compound & symmetry & system & method & remark & result & experimental value \\
\hline
anatase HfO$_2$ & - & niobium substituting for hafnium ($\mathrm{Nb_{Hf}}$), 1 in 10 & PBE & - & calculated maximum gap around the Fermi energy 3.573 eV; calculated HOMO-LUMO energy gap ΔE$_{HL}$ 0.348 eV & undoped HfO2 (monoclinic, P21/c): band gap = 6.0 eV (approximate) \\
Zn$_6$Be$_2$S$_6$TeSe & #6 & bismuth substituting for sulfur ($\mathrm{Bi_{S}}$) (site 4 of 6), 1 in 12 & PBEsol & - & length of lattice vector a 6.634 Å; lattice parameter b 3.782 Å; cell length c 12.88 Å; mean dopant–neighbour distance over the 4 closest atoms 2.569 Å; per-atom volume change ΔV/V$_0$ 2.833 % & - \\
wurtzite CdTe & P63mc & (11-20) surface, 4.6 Å film & PBEsol & - & electron affinity χ 3.3 eV & CdTe (F-43m): electron affinity = 4.28 eV \\
Ga$_3$In$_2$As$_5$ (11-20) & #160 & 4.1 Å film & LDA & - & VBM depth below vacuum 5.3 eV & - \\
BeAu (001) & #198 & 11.6 Å film & RPBE & - & E$_{vac}$ − E$_F$ 4.0 eV & - \\
Ni$_3$CoSi$_4$ & - & (100)-oriented film, about 8 Å thick (on the ordered crystal's own axes) & MS2 & - & calculated band gap 0.0 eV & - \\
GeSi$_5$N$_8$ & #82 & oxygen substituting for nitrogen ($\mathrm{O_{N}}$) (next to 1 Ge and 2 Si), 1 in 16 & PBE & - & length of lattice vector a 6.553 Å; cell length c 6.657 Å; mean dopant–neighbour distance over the 3 closest atoms 1.890 Å; per-atom volume change ΔV/V$_0$ 1.598 % & - \\
Mg3Zn2O5 & C2/m & (100) surface, 12.9 Å film & PBE & - & E$_{vac}$ − E$_F$ 5.3 eV & - \\
L10 NiFe & P4/mmm & - & PBEsol & - & density of states N(E) averaged over approximately E$_F$ ± 0.4 eV 0.800 states/eV per atom; spin polarisation near the Fermi level -24.88 %; maximum site-projected spin moment 2.542 Bohr magnetons & Fe0.5Ni0.5 (alloy, Fm-3m): ordered moment = 2.6 μB (for Fe, neutron diffraction and magnetometry) \\
Al$_2$GaP$_2$As (010) & #44 & 3.9 Å film & PBEsol & - & surface energy γ 0.7 J/m^2 & - \\
GeSi$_2$N$_4$ & #11 & neutral missing nitrogen atom ($\mathrm{v_{N}}$) (site 1 of 4), 28-atom cell & RPBE & doubtful & net spin magnetic moment per cell 0.500 Bohr magnetons; maximum site-projected spin moment 0.228 Bohr magnetons & - \\
AlGa3P4 & P-43m & - & PBEsol & - & volume per atom 20 A^3/atom & - \\
MoSeTe & #51 & - & PET-OMAD-S+D3(BJ) (machine-learned potential) & - & formation energy from the elements -0.5 eV/atom & - \\
Pb2STe & R-3m & (11-20) surface, 4.4 Å film & SevenNet-l3i5 (machine-learned potential) & - & surface energy γ 0.1 J/m^2 & - \\
CuCoO$_4$ (100) & #65 & 6.0 Å film & PBEsol & - & density of states N(E) averaged over approximately E$_F$ ± 0.2 eV 0.781 states/eV per atom; maximum site-projected spin moment 0.814 Bohr magnetons & - \\
theta-Al$_2$O$_3$ (110) & - & 11.4 Å film & PBE & - & VBM depth below vacuum 6.4 eV & - \\